{"compound": "wurtzite CdS", "space_group": "P63mc", "system": "+1.5% biaxial strain in the (11-20) plane", "measured": "unstrained CdS (P63mc): volume 25.12 Å³/atom (diffraction)", "method": "r2SCAN", "atomic volume [A^3/atom]": 25.8}
{"compound": "orthorhombic AuCuO₄Rb₂", "space_group": "Amm2", "method": "r²SCAN+D3(BJ)", "frequency of the highest optical mode at Γ in the computed cell [cm⁻¹]": 646.3, "enthalpy of mixing ΔH_mix from the Cmcm end members RbCuO₂ and RbAuO₂ [meV per atom]": 12.94}
{"compound": "tetragonal Al₂CuHf", "space_group": "P4/mmm", "method": "PBEsol", "electrical resistivity at 300 K [micro-ohm cm]": 12.0}
{"compound": "rhombohedral Al₂B₆Ga", "space_group": "R-3m", "method": "PET-MAD-S 1.6 (machine-learned potential)", "arithmetic mean of the Voigt and Reuss shear moduli [GPa]": 123.5, "E_VRH [GPa]": 302.4, "frequency of the highest optical mode at Γ in the computed cell [cm⁻¹]": 927.4, "enthalpy of mixing ΔH_mix from the P6/mmm end members AlB₂ and GaB₂ [meV per atom]": 29.30, "Poisson's ratio (Voigt–Reuss–Hill average)": 0.225}
{"compound": "trigonal Ba₃Bi₄Cu₂Mg₂", "space_group": "P-3m1", "method": "HSE06", "remark": "without LO-TO splitting", "ω_max(Γ) [cm⁻¹]": 238}
{"compound": "tetragonal CuNbRu₂Ta₂", "space_group": "P4mm", "method": "BEEF-vdW", "computed energy band gap [eV]": 0.00}
{"compound": "cubic NbO₆ScSr₂", "space_group": "Fm-3m", "method": "vdW-DF2", "minimum optical phonon frequency ω_min at the Γ point (imaginary modes negative) [cm⁻¹]": -148.6}
{"compound": "Hg2Cd2Se3Te", "space_group": "P-4m2", "method": "LDA", "remark": "without LO-TO splitting", "ω_max(Γ) [cm⁻¹]": 187}
{"compound": "ZrPtAl", "space_group": "P-62m", "method": "HSE06", "DOS within ~0.2 eV of E_F [states/eV per atom]": 0.197}
{"compound": "cubic Ba₂O₆RuZn", "space_group": "Fm-3m", "system": "+1% uniaxial strain along [111]", "method": "HSE06", "remark": "not the ground state; doubtful: the run may have ended in a false, metastable or unconverged electronic or spin state", "computed energy band gap [eV]": 0.00}
{"compound": "monoclinic Ga₃RhY₂", "space_group": "Cm", "method": "PET-OMAD-S (machine-learned potential)", "formation energy [eV per atom]": -0.81}
{"compound": "ScPd2InGa2", "space_group": "P-3m1", "method": "PET-OMat-S (machine-learned potential)", "minimum optical phonon frequency ω_min at the Γ point (imaginary modes negative) [cm⁻¹]": 57.32}
{"compound": "CoPd5", "space_group": "P-62m", "method": "PBEsol+SOC", "total magnetic moment per atom [Bohr magnetons per atom]": 0.64}
{"compound": "KRb2InCl6", "space_group": "R-3", "method": "PBEsol", "formation energy [eV per atom]": -1.72}
{"compound": "Ag2ZnSiSTe3", "space_group": "Cm", "method": "HISS", "average electron effective mass [m_0]": 0.17}
{"compound": "tetragonal Cl₅Cs₂ISi", "space_group": "I4mm", "method": "r2SCAN", "ε_s": 6.0}